Computed values

## BaCaTi₂O₆ (Pmm2)
DFT-PBE results
remark: doubtful
lattice constant c: 4.382 Å

## Fe2Co3Ga (P4/mmm), +3% biaxial strain in the (100) plane
DFT-PBEsol results
lattice constant c: 8.629 Å
density: 8.669 g/cm³
mean distance to the nearest neighbour: 2.443 Å
shortest distance from Ga to its first shell of neighbours: 2.505 Å
longest distance from Ga to its first shell of neighbours: 2.505 Å
strain normal to the (100) plane: -3.308 %

## CuIn2Te4 (I-4), -1% biaxial strain in the (100) plane
DFT-PBEsol results
lattice constant c: 11.90 Å
density: 6.251 g/cm³
mean distance to the nearest neighbour: 2.613 Å
shortest distance from In to its first shell of neighbours: 2.792 Å
longest distance from In to its first shell of neighbours: 2.807 Å
strain normal to the (100) plane: 1.219 %

## ScTiBiAlO₆ (R3), -0.8% (0001) biaxial strain
DFT-PBEsol results
remark: doubtful: the cells may differ in a second way, such as a distortion that only some of them made, so their differences needn't come from the stated change
lattice constant c: 13.86 Å
density: 6.162 g/cm³
mean distance to the nearest neighbour: 1.989 Å
shortest distance from Bi to its first shell of neighbours: 2.298 Å
longest distance from Bi to its first shell of neighbours: 2.298 Å
strain normal to the (0001) plane: 2.587 %

## SnSi₄C₅ (I4̄m2), -3% (100) biaxial strain
DFT-PBEsol results
lattice constant c: 21.87 Å
density: 4.477 g/cm³
mean distance to the nearest neighbour: 1.884 Å
shortest distance from Sn to its first shell of neighbours: 2.081 Å
longest distance from Sn to its first shell of neighbours: 2.090 Å
strain normal to the (100) plane: 1.283 %

## NiAs-type molybdenum mononitride (P6₃/mmc), +2.25% (101̄0) biaxial strain
DFT-PBE results
lattice constant c: 5.813 Å
density: 8.798 g/cm³
mean distance to the nearest neighbour: 2.197 Å
shortest distance from N to its first shell of neighbours: 2.197 Å
longest distance from N to its first shell of neighbours: 2.209 Å
strain normal to the (10-10) plane: -1.529 %
experimental value: unstrained MoN (hexagonal): density 9.2 g/cm³ (298 K)

## MnCo₄Ni₃ (P4̄m2), -3% (100) biaxial strain
DFT-PBEsol results
lattice constant c: 6.697 Å
density: 9.404 g/cm³
mean distance to the nearest neighbour: 2.365 Å
shortest distance from Mn to its first shell of neighbours: 2.404 Å
longest distance from Mn to its first shell of neighbours: 2.515 Å
strain normal to the (100) plane: 3.245 %

## HfTiN₂ (P6̄m2), -3% (101̄0) biaxial strain
DFT-PBEsol results
lattice constant c: 5.381 Å
density: 10.36 g/cm³
mean distance to the nearest neighbour: 2.145 Å
shortest distance from N to its first shell of neighbours: 2.123 Å
longest distance from N to its first shell of neighbours: 2.213 Å
strain normal to the (10-10) plane: 1.646 %

## MgGa₂SiO₆ (P6̄m2)
DFT-PBE results
remark: doubtful
lattice constant c: 11.86 Å

## SrMg₂CO (P3m1), -2.4% (101̄0) biaxial strain
DFT-PBEsol results
lattice constant c: 6.251 Å
density: 3.644 g/cm³
mean distance to the nearest neighbour: 2.286 Å
shortest distance from Mg to its first shell of neighbours: 2.197 Å
strain normal to the (10-10) plane: 1.530 %

## Mg₂TiSiO₆ (R3), +1.6% (101̄0) biaxial strain
DFT-r2SCAN results
lattice constant c: 13.77 Å
density: 3.792 g/cm³
mean distance to the nearest neighbour: 1.861 Å
shortest distance from Mg to its first shell of neighbours: 2.024 Å
longest distance from Mg to its first shell of neighbours: 2.207 Å
strain normal to the (10-10) plane: -0.976 %

## PbCaRu₂O₆ (I4̄2m), ε_[100] = -2%, uniaxial
DFT-PBE results
lattice constant c: 8.070 Å
density: 7.497 g/cm³
mean distance to the nearest neighbour: 2.098 Å
shortest distance from O to its first shell of neighbours: 1.995 Å
longest distance from O to its first shell of neighbours: 2.019 Å
mean transverse strain: 0.680 %

## Pt5SSe6Te3 (P3m1), +1% biaxial strain in the (0001) plane
r2SCAN+D3(BJ) results
remark: doubtful
lattice constant c: 25.25 Å
strain normal to the (0001) plane: -3.268 %

## Ti3TaNb4Ru8 (P4mm), +1% biaxial strain in the (100) plane
DFT-r2SCAN results
lattice constant c: 26.38 Å
density: 10.09 g/cm³
mean distance to the nearest neighbour: 2.683 Å
shortest distance from Nb to its first shell of neighbours: 2.709 Å
longest distance from Nb to its first shell of neighbours: 3.437 Å
strain normal to the (100) plane: -0.740 %

## IrCo (R3̄m), ε_[112̄0] = +1.2%, uniaxial
DFT (LDA) results
lattice constant c: 12.30 Å
density: 17.08 g/cm³
mean distance to the nearest neighbour: 2.547 Å
shortest distance from Ir to its first shell of neighbours: 2.547 Å
longest distance from Ir to its first shell of neighbours: 2.643 Å
mean transverse strain: -0.288 %

## InGa₂Sb₃ (I4̄m2), +1.2% (100) biaxial strain
DFT-r2SCAN results
lattice constant c: 19.03 Å
density: 5.450 g/cm³
mean distance to the nearest neighbour: 2.709 Å
shortest distance from Ga to its first shell of neighbours: 2.682 Å
longest distance from Ga to its first shell of neighbours: 2.703 Å
strain normal to the (100) plane: -0.623 %

## Ni₆InAs (P4/mmm), +1.2% (100) biaxial strain
DFT-PBEsol results
lattice constant c: 7.285 Å
density: 9.489 g/cm³
mean distance to the nearest neighbour: 2.490 Å
shortest distance from In to its first shell of neighbours: 2.552 Å
longest distance from In to its first shell of neighbours: 2.650 Å
strain normal to the (100) plane: -1.484 %

## MnSe (P63/mmc)
DFT-PBEsol results
remark: not the ground state; doubtful
lattice constant c: 5.684 Å
experimental value: a = 3.87, c = 6.3 Å (NiAs type, powder, 4.2 K, neutron diffraction)

## Lu4ScGaAl2O12 (R3), +2.4% uniaxial strain along [1-100]
DFT-PBEsol results
lattice constant c: 27.82 Å
density: 7.643 g/cm³
mean distance to the nearest neighbour: 2.000 Å
shortest distance from O to its first shell of neighbours: 1.921 Å
longest distance from O to its first shell of neighbours: 2.331 Å
mean transverse strain: -0.804 %

## Co₃Ir₂Si₁₀ (R3̄m), -1.6% (010) biaxial strain
DFT-PBEsol results
lattice constant c: 47.30 Å
density: 6.984 g/cm³
mean distance to the nearest neighbour: 2.281 Å
shortest distance from Ir to its first shell of neighbours: 2.405 Å
longest distance from Ir to its first shell of neighbours: 2.488 Å
strain normal to the (010) plane: 1.736 %

## Sr₂TiMnO₆ (P4/mmm), ε_[100] = +1%, uniaxial
DFT (LDA) results
remark: not the ground state
lattice constant c: 7.550 Å
density: 5.609 g/cm³
mean distance to the nearest neighbour: 2.038 Å
shortest distance from Ti to its first shell of neighbours: 1.903 Å
longest distance from Ti to its first shell of neighbours: 1.934 Å
mean transverse strain: -0.233 %

## LaYO₃ (lanthanum yttrium oxide) (P3m1), +1.5% (101̄0) biaxial strain
DFT-r2SCAN results
lattice constant c: 6.081 Å
density: 6.041 g/cm³
mean distance to the nearest neighbour: 2.325 Å
shortest distance from Y to its first shell of neighbours: 2.236 Å
longest distance from Y to its first shell of neighbours: 2.245 Å
strain normal to the (10-10) plane: -1.792 %

## ScAlN₂ (P4/mmm), +1.5% (100) biaxial strain
DFT-PBE results
lattice constant c: 4.413 Å
density: 3.977 g/cm³
mean distance to the nearest neighbour: 2.175 Å
shortest distance from Al to its first shell of neighbours: 2.175 Å
longest distance from Al to its first shell of neighbours: 2.207 Å
strain normal to the (100) plane: -0.546 %

## HfTi₂Nb₂N₅ (R3̄m), ε_[112̄0] = +2.4%, uniaxial
DFT-PBEsol results
lattice constant c: 37.34 Å
density: 8.534 g/cm³
mean distance to the nearest neighbour: 2.144 Å
shortest distance from Hf to its first shell of neighbours: 2.200 Å
longest distance from Hf to its first shell of neighbours: 2.217 Å
mean transverse strain: -0.665 %

## LiVF₄ (I4₁md), +2.4% (100) biaxial strain
DFT-PBEsol results
lattice constant c: 6.215 Å
density: 3.337 g/cm³
mean distance to the nearest neighbour: 1.923 Å
shortest distance from F to its first shell of neighbours: 1.888 Å
longest distance from F to its first shell of neighbours: 2.333 Å
strain normal to the (100) plane: -1.128 %

## HfV₂H₄ (I4₁/a), -1% (100) biaxial strain
DFT-PBE results
lattice constant c: 7.753 Å
density: 8.303 g/cm³
mean distance to the nearest neighbour: 1.824 Å
shortest distance from Hf to its first shell of neighbours: 2.023 Å
longest distance from Hf to its first shell of neighbours: 2.041 Å
strain normal to the (100) plane: 1.054 %

## InGaY2N4 (P-42m), -1.5% biaxial strain in the (100) plane
DFT-PBE results
lattice constant c: 4.887 Å
density: 5.467 g/cm³
mean distance to the nearest neighbour: 2.105 Å
shortest distance from Y to its first shell of neighbours: 2.239 Å
longest distance from Y to its first shell of neighbours: 2.240 Å
strain normal to the (100) plane: 2.008 %

## LaAgSb₂ (P4/nmm), -2.4% (100) biaxial strain
DFT-r2SCAN results
lattice constant c: 10.79 Å
density: 7.821 g/cm³
mean distance to the nearest neighbour: 3.011 Å
shortest distance from Sb to its first shell of neighbours: 2.840 Å
longest distance from Sb to its first shell of neighbours: 3.410 Å
strain normal to the (100) plane: 1.840 %
experimental value: unstrained LaAgSb2 (tetragonal ZrCuSiAs-type, P4/nmm): c = 10.891 Å (300 K, powder XRD)

## Co₂AuCu₃Sn₆ (P312), ε_[112̄0] = +3.6%, uniaxial
DFT-PBEsol results
lattice constant c: 5.102 Å
density: 9.124 g/cm³
mean distance to the nearest neighbour: 2.562 Å
shortest distance from Co to its first shell of neighbours: 2.551 Å
longest distance from Co to its first shell of neighbours: 2.660 Å
mean transverse strain: -1.216 %

## TiCo₂Ni (P4/mmm), +0.8% (100) biaxial strain
DFT-PBEsol results
lattice constant c: 3.567 Å
density: 8.306 g/cm³
mean distance to the nearest neighbour: 2.504 Å
shortest distance from Co to its first shell of neighbours: 2.504 Å
longest distance from Co to its first shell of neighbours: 2.526 Å
strain normal to the (100) plane: -0.902 %

## NaLiI₆O₁₆ (P4̄), -1.6% (100) biaxial strain
DFT-PBE results
lattice constant c: 5.933 Å

## Li2CdZnF6 (R3), -1% biaxial strain in the (11-20) plane
DFT-PBEsol results
lattice constant c: 13.94 Å
density: 4.618 g/cm³
mean distance to the nearest neighbour: 1.965 Å
shortest distance from Li to its first shell of neighbours: 1.914 Å
longest distance from Li to its first shell of neighbours: 2.190 Å
strain normal to the (11-20) plane: 0.902 %